{"formula": "arsenic triiodide (AsI3)", "sg": "R-3, rhombohedral", "case": "+0.8% uniaxial deformation along [1-100]", "xc": "PBEsol+D3(BJ)", "remark": "doubtful", "hole effective mass (harmonic mean over directions) [m_e]": 1.230}
{"formula": "ordered InSe0.75S0.25", "sg": "Pm-3m, cubic", "xc": "DFT (PBEsol)", "cell length a [Å]": 5.763, "density [g/cm^3]": 6.318, "average distance from each atom to its closest neighbor [Å]": 2.881, "d_min(S–first shell) [Å]": 2.881, "longest S bond length in the first coordination shell [Å]": 2.881}
{"formula": "ordered Sc0.5In0.5N", "sg": "P4/nmm, tetragonal", "xc": "DFT (PBEsol)", "remark": "doubtful: it includes the strain energy of another functional's geometry", "formation energy [eV/atom]": -0.92}
{"formula": "chalcopyrite silver gallium telluride", "xc": "PBEsol+D3", "average electron effective mass [m_e]": 0.05}
{"formula": "Mn2 P2 S3 Se3", "sg": "Cm, monoclinic", "case": "(001) in-plane biaxial strain of -1.5%, no out-of-plane cell relaxation", "xc": "DFT-LDA", "net magnetization [μB per atom]": 0.00}
{"formula": "cubic cadmium fluoride", "xc": "vdW-DF-C09", "average volume per atom [Å^3/atom]": 12.8, "measured": "volume 13.03 Å³/atom (diffraction)"}
{"formula": "PdNi2 intermetallic", "sg": "C2/c, monoclinic", "case": "+1.6% isotropic strain within the (010) plane", "xc": "DFT (PBEsol)", "longest Ni bond length in the first coordination shell [Å]": 2.624, "out-of-plane strain normal to (010) [%]": -1.200}
{"formula": "WNiAu", "sg": "P63/mmc", "xc": "DFT (PBE)", "net magnetization [μB per atom]": 0.00}
{"formula": "Zn2HfSiO6", "sg": "R3", "xc": "DFT (PBEsol)", "average volume per atom [Å^3/atom]": 10.1}
{"formula": "Nb5Mn5Si6 (niobium manganese silicide)", "sg": "P31m, trigonal", "xc": "PET-OMat-S (machine-learned potential)", "bulk modulus B [GPa]": 158}
{"formula": "Pt3NiSi4 (platinum nickel silicide)", "sg": "Pmc2_1, orthorhombic", "case": "+0.75% isotropic strain within the (001) plane", "xc": "DFT (PBE)", "average volume per atom [Å^3/atom]": 14.7}
{"formula": "Sr2ScNbO6 (strontium scandium niobium oxide)", "sg": "P4/mmm, tetragonal", "xc": "rSCAN", "calculated minimum vertical band gap [eV]": 1.161}